First-principles data

V3Cr4 [R-3], at 5 GPa by BEEF-vdW → volume 12.0 Å³ per atom
Cr3Co4 [I4/mmm] by DFT (r2SCAN) → volume 11.3 Å³ per atom
iron(II) pyrophosphate (Fe2P2O7) [C2/m], +0.5% strain applied along the [010] axis by DFT (LDA) → volume 10.5 Å³ per atom [lab value: unstrained Fe2P2O7 (P21/c): volume = 10.37 Å³/atom (296 K, diffraction)]
Sr2IrCd2 [C2/m] by DFT (r2SCAN) → volume 28.5 Å³ per atom
CaNiF5 [Immm] by DFT-PBEsol (remark: doubtful: it relaxed to a cell whose proportions differ from the given one's by over 8%) → volume 13.6 Å³ per atom
AGSe (AgGaSe2) [Fdd2] by PET-OMat-S (machine-learned potential) → volume 25.8 Å³ per atom [lab value: AgGaSe2 (I-42d): volume = 24.42 Å³/atom (diffraction)]
C26H10N4O4 [P-1] by rVV10 → volume 10.7 Å³ per atom
MgCd2Zn3Te6 [Cm], biaxial ε_∥ = -2.25%, (010) plane by DFT-PBEsol → volume 30.1 Å³ per atom
RuFe3Al4 [P4/mmm] by vdW-DF2 → volume 12.9 Å³ per atom
NbCo2 [P63/mmc], biaxial ε_∥ = -1.5%, (10-10) plane by DFT (r2SCAN) (remark: doubtful) → volume 13.0 Å³ per atom [lab value: unstrained NbCo2 (Fd-3m): volume = 12.95 Å³/atom (diffraction)]
Zr2Ni2Cu [C2/c] by DFT (r2SCAN) → volume 15.4 Å³ per atom
ordered Sn1.5GeSi0.5N4 [R3m] by SevenNet-0 (machine-learned potential) → volume 11.6 Å³ per atom